hexagonal AgZrPd₂ (space group P6₃/mmc, no. 194); optPBE-vdW; mean atomic volume 18.4 Å³ per atom
BaSrNiSbO6 (space group F-43m), -1% biaxial strain in the (001) plane; DFT (r2SCAN); mean atomic volume 12.3 Å³ per atom
monoclinic Ca₂ZnNSb (space group P2₁/m, no. 11), -1% (100) biaxial strain; hybrid DFT (HSE06); mean atomic volume 21.8 Å³ per atom
cubic Ta₇Ni (space group Im-3m, no. 229); DFT (LDA); mean atomic volume 16.3 Å³ per atom
monoclinic RhCo₆ (space group C2/m, no. 12); PET-OMat-S (machine-learned potential); mean atomic volume 11.4 Å³ per atom
hexagonal Zr₆CrSb₂ (space group P-62m, no. 189), uniaxially strained by -0.5% along [1-100]; DFT (PBEsol); mean atomic volume 20.8 Å³ per atom
SnC (space group P63mc), -1.6% uniaxial strain along [11-20]; DFT (PBEsol); mean atomic volume 15.7 Å³ per atom
rhombohedral Na₄CaBi₂ (space group R-3m, no. 166); PET-MAD-S 1.6 (machine-learned potential); mean atomic volume 30.0 Å³ per atom
tetragonal Au₃GaTe₄ (space group I-42m, no. 121); DFT (r2SCAN); mean atomic volume 30.0 Å³ per atom
trigonal Cu₇Au₂ (space group P-31m, no. 162); DFT (r2SCAN); mean atomic volume 13.2 Å³ per atom
InBiO4 (space group Cmcm); PET-OMat-S (machine-learned potential); mean atomic volume 16.2 Å³ per atom
rhombohedral BiCsSe₂ (space group R-3m, no. 166); hybrid DFT (HSE06); mean atomic volume 34.1 Å³ per atom
AsTe (space group Fm-3m), +1% uniaxial strain along [001]; OFR2; mean atomic volume 25.3 Å³ per atom
orthorhombic ZrNbFe₂P₂ (space group Pmn2₁, no. 31); DFT (PBEsol); mean atomic volume 13.0 Å³ per atom
orthorhombic Li₃AuI₄ (space group Amm2, no. 38); hybrid DFT (HSE06); mean atomic volume 33.1 Å³ per atom
trigonal ordered Ga₀.₈₇₅Al₀.₁₂₅Te₀.₂₅Se₀.₇₅ (space group P3m1, no. 156), P = 6 GPa; rev-vdW-DF2; mean atomic volume 23.0 Å³ per atom
tetragonal Zr₂MoGe₂ (space group P4/mbm, no. 127); SG4; mean atomic volume 17.4 Å³ per atom
tetragonal RbSbV₂O₆ (space group I-42m, no. 121); DFT (PBEsol) (remark: doubtful); mean atomic volume 11.1 Å³ per atom
SrGaTaS5 (space group C2/c); MACE-MPA-0 (machine-learned potential); mean atomic volume 23.8 Å³ per atom
monoclinic ordered BaAgBiSe₁.₅S₁.₅ (space group Pm, no. 6); MACE-MPA-0 (machine-learned potential); mean atomic volume 28.7 Å³ per atom
wurtzite zinc monosulfide, -3% (11-20) biaxial strain; CHGNet 0.3.0 (machine-learned potential); mean atomic volume 19.7 Å³ per atom [measured: unstrained ZnS (P63mc): volume 19.81 Å³/atom (diffraction)]
tetragonal Hf₂IrSi₂ (space group P4/mbm, no. 127); PET-OMat-S (machine-learned potential); mean atomic volume 16.4 Å³ per atom
tetragonal WCrPd₄ (space group P4/mmm, no. 123); DFT (PBEsol) (remark: not the ground state; doubtful); mean atomic volume 14.1 Å³ per atom
monoclinic silicon(IV) oxide (SiO₂) (space group Cc, no. 9); DFT (PBEsol); mean atomic volume 15.5 Å³ per atom [measured: volume 14.74 Å³/atom (diffraction)]